GaB3N2P2 in Cm was studied in revPBE+D3(BJ) (remark: doubtful: it includes the strain energy of another functional's geometry), where its heat of formation equals -0.18 eV/atom.
Within GGA-PBEsol, wurtzite ZnS in P6_3mc (started as wurtzite) is found to have a computed E_gap of 2.16 eV. Experiment gives it a band gap of 3.91 eV (2H, 2 K, gap at Gamma).
rutile-type SiO2 was studied in GGA-PBEsol, where its computed E_gap equals 4.98 eV. Experiment gives it an optical gap of 8.75 eV (single crystal, 290 K, optical absorption threshold).
Within PBE0, Sc2S2Se in I-4m2 (at 3 GPa) is found to have a computed minimum vertical band gap of 1.939 eV.